Computed values

According to DFT (r2SCAN), Ga₄N₃P [No. 8] has an a-axis length of 12.43 Å, a b of 3.357 Å, a c-axis length of 5.808 Å, a calculated density of 5.440 g/cm3, an average nearest-neighbour interatomic distance of 2.013 Å and a conventional unit-cell parameter β of 117.6 deg.
At the WC level, Sc₄RuPd₂Zn [No. 166] (remark: doubtful: the k-mesh, or the interpolation on it, may be too coarse) shows a near-Fermi-level density of states (DOS, window half-width ≈ 0.2 eV) of 0.582 states/eV per atom.
At the PET-OMat-S (machine-learned potential) level, Ag₂AuSn₄ [No. 12] shows a lowest ω_opt(Γ) (< 0 if imaginary) of 26.52 cm-1.
At the DFT-PBEsol level, Zn₃STe₂ [No. 156] (remark: doubtful: the gap is so narrow that the bands may be inverted) shows a hole eff. mass (directional harmonic avg.) of 0.222 m0.
According to optPBE-vdW, Sn2PtS6 [C2/m] (-0.5% biaxial strain in the (001) plane) has a mean atomic volume of 22.7 Å³/atom.
At the r²SCAN+D3(BJ) level, GaS [R-3m] shows a mean atomic volume of 21.5 Å³/atom. Experimentally, GaS (P63/mmc) has a volume of 21.57 Å³/atom (diffraction).
According to DFT (r2SCAN), Ti6O [P-31m] has a mean atomic volume of 15.2 Å³/atom. As measured, Ti6O (P-31m) has a volume of 15.43 Å³/atom (diffraction).
According to DFT-PBEsol, C₆H₂₈N₆S₆Si₂ [No. 2] (remark: doubtful) has a hole eff. mass (directional harmonic avg.) of 5.777 m0.
According to r²SCAN+rVV10, Ge6TiTe8 [R-3] has a mean atomic volume of 30.7 Å³/atom.
At the DFT (r2SCAN) level, Hf₈Co [No. 139] shows a formation enthalpy of 0.13 eV per atom.
At the DFT (r2SCAN) level, AuIn₃Bi₃ [No. 42] (lattice parameters set to CuIn₃Bi₃ values) shows a near-Fermi-level density of states (DOS, window half-width ≈ 0.2 eV) of 0.414 states/eV per atom.
According to hybrid DFT (HSE06), ScNi₄Zn [No. 216] has a mean atomic volume of 12.6 Å³/atom.
At the MS1 level, Cr4GaTe4Se4 [F-43m] (on the lattice of Mo4GaTe4Se4) shows a near-Fermi-level density of states (DOS, window half-width ≈ 0.4 eV) of 0.233 states/eV per atom, a spin polarisation in the vicinity of the Fermi level of 80.43 % and a maximum spin magnetic moment on a single atom of 2.936 μ_B.
At the DFT (r2SCAN) level, ilmenite-type MgGeO₃ (+1% uniaxial deformation along [0001]) shows a mean atomic volume of 9.8 Å³/atom. In the lab, unstrained MgGeO3 (R-3) shows a volume of 9.67 Å³/atom (diffraction).
At the MS-PBEl level, Cu₂CdSiS₂Te₂ [No. 5] shows a formation enthalpy of -0.26 eV per atom.
According to rev-vdW-DF2, MgCdSn4O6 [Pm] (+1% biaxial strain in the (001) plane) has an energy relative to the unstrained structure of 0.314 meV/atom and a mean in-plane stress σ∥ (positive = tensile) of 0.410 GPa.
According to HSE06+D3(BJ), C₅H₅BrClN [No. 29] (pressurized to 1 GPa) has a computed minimum direct energy gap of 4.034 eV.
At the PET-OMat-S (machine-learned potential) level, VCrFe4 [F-43m] shows a longitudinal sound velocity vl (polycrystalline) of 5.785 km s⁻¹, a shear sound speed (polycrystalline) of 3.405 km s⁻¹ and a θD from elastic constants of 494.5 K.
At the TM level, WCo2 [Fd-3m] (spins ferromagnetic) shows a near-Fermi-level density of states (DOS, window half-width ≈ 0.2 eV) of 1.571 states/eV per atom, a spin polarisation in the vicinity of the Fermi level of -15.65 % and a maximum spin magnetic moment on a single atom of 0.423 μ_B.
According to DFT-PBEsol, Co₂Ag₂CuRh [No. 12] has a net spin moment of 0.70 μB per atom.
According to SevenNet-l3i5 (machine-learned potential), CuZnAlSe3 [Cm] (remark: without LO-TO splitting) has a maximum zone-center phonon frequency (no LO-TO splitting) of 353 cm-1.
At the DFT-PBEsol level, LuWN₃ [No. 161] (remark: without LO-TO splitting) shows a maximum zone-center phonon frequency (no LO-TO splitting) of 958 cm-1.
According to DFT (r2SCAN), Be2Ge [Fm-3m] has a mean atomic volume of 12.8 Å³/atom.
At the DFT (r2SCAN) level, Ca₄WSnO₈ [No. 123] (lattice parameters set to Sr₄WSnO₈ values) shows a reflectance R at λ = 589 nm of 8.501 %, a refractive index at 589 nm of 1.790, an optical constant k at λ = 589 nm of 0.203, a refractive index at 193 nm of 2.197 and an optical constant k at λ = 193 nm of 0.902.
According to PBEsol+SOC, GdH₃ [No. 194] (+1% equibiaxial strain in (0001)) has a near-Fermi-level density of states (DOS, window half-width ≈ 0.2 eV) of 0.039 states/eV per atom, a maximum spin magnetic moment on a single atom of 6.758 μ_B and a highest atom-resolved orbital moment mL in absolute value of 0.016 μ_B.
At the DFT-PBEsol level, MnFePdNi [Pmmm] (at 3 GPa) shows an a-axis length of 3.616 Å, a b of 3.626 Å, a c-axis length of 3.654 Å, a calculated density of 9.561 g/cm3, an average nearest-neighbour interatomic distance of 2.560 Å and a mean bond length between the Pd site and its 12 nearest neighbours of 2.568 Å.
At the DFT (r2SCAN) level, K₂CdTiO₄ [No. 82] (sheared by +3.38% between the [001] and [110] axes) shows an energy relative to the unstrained structure of 1.352 meV/atom and a τ_shear of 0.740 GPa.
At the hybrid DFT (HSE06) level, CoNi5O8 [F-43m] (+2% biaxial strain in the (111) plane) (remark: doubtful: the run may have ended in a false, metastable or unconverged electronic or spin state) shows a maximum spin magnetic moment on a single atom of 2.468 μ_B.
At the hybrid DFT (HSE06) level, ordered Ga₀.₄Al₀.₆Sb [No. 8] shows a mean atomic volume of 29.2 Å³/atom.
According to DFT-PBEsol, IrSbTe [P21/c] has a formation enthalpy of -0.42 eV per atom.
At the r²SCAN+D3(BJ) level, As₂SSe₂ [No. 166] (pressurized to 2 GPa) shows a computed band gap of 0.44 eV. As measured, As2SSe2 (amorphous) at ambient pressure has an optical gap of 1.62 eV (298 K, glass; edge at 15% transmission, 0.178 cm thick (absorption about 8 cm-1), optical transmission).
At the r²SCAN0 level, CuNbO₃ [No. 148] shows a computed minimum direct energy gap of 3.243 eV and a median optical transition energy of 6.987 eV. When CuNbO3 (C2/m) is measured, the smallest direct gap is 2.09 eV (powder, diffuse reflectance).